Computed values

Compound; Symmetry; System; Theory; Remark; Result; lab value
epsilon-InSe; No. 187; -; r²SCAN+D4; -; volume 29.8 Å³/atom; -
Zn3S2Se; P3m1; -; LDA; -; calculated minimum direct band gap 1.184 eV; -
HfW3Ge2Si6; No. 8; -; r2SCAN; -; calculated band gap 0.00 eV; -
WGe2; I4/mmm; -0.75% uniaxial strain along [001]; MACE-MPA-0 (machine-learned potential); -; volume 15.4 Å³/atom; -
TeBr2; P42/mnm; -; HSE06; -; calculated minimum direct band gap 1.479 eV; -
NbCrRu2N4; No. 156; -; PBEsol; -; net magnetization 0.18 μB per atom; -
Al2B2N3Sb; No. 160; -; PBE+D3(BJ); -; volume 11.0 Å³/atom; -
Sr2HfZrO6; No. 123; at 6 GPa; PBE0@PBE; -; calculated band gap 6.14 eV; -
defect chalcopyrite CdIn2Te4; No. 82; -; r2SCAN; -; volume 36.3 Å³/atom; volume 34.10 Å³/atom (diffraction)
rock salt ZnO; No. 225; -; MACE-MPA-0+D3(BJ) (machine-learned potential); -; bulk modulus B0 195 GPa; bulk modulus 202.5 GPa (powder, 300 K, high-pressure X-ray diffraction)
SnGeSi2O8; No. 44; +2% biaxial strain in the (010) plane, other dimensions held; LDA; -; hole eff. mass (directional harmonic avg.) 1.306 m_e; -
Mn2Ni; No. 139; -; PET-OMat-S (machine-learned potential); "not the ground state; without LO-TO splitting"; highest-frequency Γ mode without LO–TO splitting 247 1/cm; -
PdNi3Si2; No. 164; -; SevenNet-0 (machine-learned potential); -; ΔHf -0.55 eV atom⁻¹; -
Au3AsS3; No. 161; -; PBEsol; -; calculated minimum direct band gap 1.405 eV; -
CuCl2; -; 2D sheet, +2% biaxial strain in its plane; HSEsol; -; net magnetization 0.33 μB per atom; -
W4Mo; No. 166; -1% biaxial strain in the (0001) plane; PBE; -; calculated band gap 0.00 eV; -
Pd3CuSn4; No. 164; on the lattice of Au3CuSn4; PET-OMat-S (machine-learned potential); -; lowest zone-centre optic mode frequency (negative when imaginary) 36.94 1/cm; -
FeTaS4; No. 187; +4.5% biaxial strain in the (0001) plane, other dimensions held; WC; -; "density of electronic states g(E) within roughly 0.2 eV on either side of the Fermi level 0.701 states/eV per atom; spin polarization near the Fermi level -22.47 %; maximum spin magnetic moment on a single atom 1.750 μB"; -
Pb4STe3; No. 6; -; PBE; -; volume 34.2 Å³/atom; -
Co3Pd; No. 44; -; PBEsol; -; volume 11.6 Å³/atom; -
cubic BaTiO3; -; +1% biaxial strain in the (001) plane; B3LYP; -; calculated minimum direct band gap 3.387 eV; unstrained BaTiO3 (Pm-3m): band gap 3.41 eV (thermal gap from high-temperature equilibrium conductivity (above 600 C), conductivity minimum vs PO2)
Ce3ZrO8; No. 15; +3.6% biaxial strain in the (010) plane, other dimensions held; PBEsol; doubtful; hole eff. mass (directional harmonic avg.) 4.862 m_e; -
zinc blende ZnSe; No. 216; +2.4% uniaxial strain along [110]; Stillinger-Weber (force field); -; volume 23.0 Å³/atom; unstrained ZnSe (F-43m): volume 22.55 Å³/atom (diffraction)
chalcopyrite LiGaTe2; -; -; PBE+D3; -; "hole eff. mass (directional harmonic avg.) 0.330 m_e; G_Hill 15.64 GPa; Hill Young's modulus EH 40.84 GPa; elastic constant C11 49.11 GPa; elastic constant C12 24.89 GPa"; -